{"compound": "Ti₃CBi", "space_group": "Cmcm", "method": "r2SCAN+rVV10", "atomic volume [Å³ per atom]": 16}
{"compound": "Sc₁₂AlSe₁₆", "space_group": "P2/m", "method": "r2SCAN meta-GGA", "atomic volume [Å³ per atom]": 22}
{"compound": "Er2RhAs2", "space_group": "P63/mmc", "method": "r2SCAN+rVV10", "atomic volume [Å³ per atom]": 20}
{"compound": "NaLi₂Mg₂Hf₄B₁₀", "space_group": "P3m1", "method": "r2SCAN meta-GGA", "atomic volume [Å³ per atom]": 13}
{"compound": "Ba₃Ta₄O₁₂", "space_group": "P4/mmm", "method": "r2SCAN meta-GGA", "atomic volume [Å³ per atom]": 14}
{"compound": "Tl3CaHgTa3O14", "space_group": "R-3m", "method": "r2SCAN+rVV10", "atomic volume [Å³ per atom]": 13}
{"compound": "ZrGe2", "space_group": "Cmcm", "measured": "volume 17.78 Å³/atom (diffraction)", "method": "r2SCAN meta-GGA", "atomic volume [Å³ per atom]": 18}
{"compound": "Ta₂NbCdP₂S₂", "space_group": "Pmn2₁", "method": "r2SCAN meta-GGA", "atomic volume [Å³ per atom]": 18}
{"compound": "NaLi₂Ga₂O₃(BO₃)", "space_group": "Cmc2₁", "method": "r2SCAN+rVV10", "atomic volume [Å³ per atom]": 11}
{"compound": "MgTe2O5", "space_group": "P42/nbc", "measured": "MgTe2O5 (Pbcn): volume 14.44 Å³/atom (295 K, diffraction)", "method": "r2SCAN meta-GGA", "atomic volume [Å³ per atom]": 15}
{"compound": "IrSbP", "space_group": "P2₁3", "method": "r2SCAN+rVV10", "atomic volume [Å³ per atom]": 18}
{"compound": "Ni5SnSi", "space_group": "P4/mmm", "method": "r2SCAN meta-GGA", "atomic volume [Å³ per atom]": 12}